- K6SO5 (space group P31m, #157): LDA formation energy from the elements -1.42 eV atom⁻¹
- NbTaNaKO6 (space group Pmmm, #47): HSE06 (remark: doubtful: it includes the strain energy of another functional's geometry) alloy formation enthalpy from the P4/mmm parent compounds K2TaNbO6 and Na2TaNbO6 1.324 meV/atom
- rhombohedral NbKO3 (space group R3m, #160), W dopant on a Nb site (W_Nb), doped with 14.3% tungsten: PBE (remark: doubtful) average distance from the impurity site to the 3 nearest atoms 1.937 Å
- cubic Ti2C, neutral C self-interstitial (C_i), 24-atom host supercell: PBEsol density of electronic states g(E) within roughly 0.4 eV on either side of the Fermi level 0.516 states/eV per atom
- WMoV2O8 (space group P1, #1): revPBE net spin moment 0.47 Bohr magnetons per atom
- SnLi8O6 (space group R-3, #148), Pb dopant on a Li site (Pb_Li) (3-fold site), doped with 12.5% lead: PBEsol (remark: doubtful: the moment doesn't fit the electron count, so bands are partly filled on this k-mesh) total spin magnetic moment of the cell 0.664 μB, maximum spin magnetic moment on a single atom 0.094 μB
- ordered Hf0.75Ti0.25S2, isolated sheet: PBEsol CBM depth below vacuum 5.49 eV
- hcp Ti(0001) surface, 9.2-Å-thick slab: PBEsol surface energy σ 2.15 J/m^2; vs expt.: Ti (P63/mmc): mean surface energy 1.7 J/m²
- FeTeS(100) surface (space group Pmn21, #31), 5.4-Å-thick slab: PBE (remark: doubtful: it includes the strain energy of another functional's geometry) surface energy σ 0.98 J/m^2
- Ga3As2Sb(010) surface (space group Imm2, #44), 18.5-Å-thick slab: HSE06@PBE ionization energy 4.86 eV
- Ag5PS4Cl2 (space group Amm2): PBEsol lattice constant a 7.307 Å, lattice parameter b 11.10 Å, c 6.072 Å; vs expt.: a = 7.44, b = 11.17, c = 6.3 Å (single crystal, 296 K, single-crystal X-ray diffraction, on the paper's own axes)
- PtSnS4 (space group P2/m, #10), isolated sheet, number of layers: 1: LDA CBM depth below vacuum 5.14 eV
- Ra (space group Im-3m), (110) surface, 7.2 Å film: PET-MAD-S 1.6 (machine-learned potential) surface energy σ 0.25 J/m^2
- CdTeMoO6 (space group P-421m, #113), isolated sheet, number of layers: 1: PBE+D3(BJ) CBM effective mass 1.11 m₀
- Ni6PtPdCo6Fe2 (space group I-42m, #121): PET-OMat-S (machine-learned potential) formation energy from the elements -0.02 eV atom⁻¹
- TaMoS4 (space group P-6m2), W substituting for Mo, 1 in 4: PBE+D3(BJ) ΔE_sub 0.14 eV
- CSi3 (space group Fmm2): PBE lattice constant a 3.400 Å, lattice parameter b 8.892 Å, c 8.318 Å, density 2.543 g/cm^3, mean nearest-neighbour distance 1.954 Å, closest atom–atom distance 1.949 Å
- GaAlIn4P6 (space group P1, #1): PBE+D4 directional harmonic mean hole mass ⟨1/m_h*⟩⁻¹ 0.188 m₀
- GeSb2SeTe3 (space group R3m, #160), isolated sheet, number of layers: 1: rev-vdW-DF2 (remark: doubtful) ionization energy 5.37 eV
- PtAg3(111) surface (space group Pm-3m, #221), 4.6-Å-thick slab: r2SCAN (remark: doubtful) density of electronic states g(E) within roughly 0.2 eV on either side of the Fermi level 0.394 states/eV per atom
- SnMg2GeO6 (space group R3, #146), neutral vacancy on the Mg sublattice (V_Mg) (site 1 of 2), 40-atom cell, μ_i = μ_i(pure element): PET-OMat-S+D3(BJ) (machine-learned potential) E_f 8.86 eV
- WCrB2 (space group Amm2, #38): PBE density of electronic states g(E) within roughly 0.2 eV on either side of the Fermi level 0.584 states/eV per atom, average electron speed at the Fermi level 4.052 10⁵ m/s
- NiTiSi2(100) surface (space group Pmn21, #31), 7.6-Å-thick slab: PBE density of electronic states g(E) within roughly 0.2 eV on either side of the Fermi level 0.474 states/eV per atom
- ordered Mg0.5Cd0.5S(11-20) surface (space group P3m1, #156), 8.2-Å-thick slab: LDA ionization energy 6.45 eV
- Hf2ZrS4Se2 (space group C2/m), neutral Se-on-Hf antisite, 27-atom cell, from the pure elements: revTPSS (remark: doubtful: it includes the strain energy of another functional's geometry) E_f 5.39 eV
- GaAlIn2O6 (space group Cm, #8): PBEsol mean atomic volume 12.1 A^3/atom
- CsCl-type CsI(110) surface, 12.7-Å-thick slab: rSCAN CBM depth below vacuum 1.11 eV; vs expt.: CsI (Pm-3m): electron affinity 0.1 eV
- In2AsP (space group P-4m2): PBE+D3(BJ) highest zone-center phonon frequency of the computed cell 308.5 cm^-1, alloy formation enthalpy from the F-43m parent compounds InAs and InP 6.529 meV/atom
- ordered Zr0.5Ti0.5O2 (space group C2/m, #12), vanadium dopant on a Ti site, 1/6 substitution: HSE03 theoretical energy gap between occupied and unoccupied states 3.187 eV, total spin magnetic moment of the cell 1 μB, maximum spin magnetic moment on a single atom 0.722 μB
- GaRuZrMg(110) surface (space group F-43m, #216), 4.5-Å-thick slab: PBE theoretical bandgap 0.00 eV
- Si2CGe (space group P-4m2), neutral Ge vacancy, 32-atom cell, from the pure elements: SCAN (remark: doubtful: it includes the strain energy of another functional's geometry) E_f 0.79 eV
- HfO2(100) surface (space group Pca21, #29), 10.5-Å-thick slab: HSE06@PBE theoretical bandgap 3.58 eV; vs expt.: bulk HfO2 (amorphous): band gap 5.7 eV (electron energy loss spectroscopy)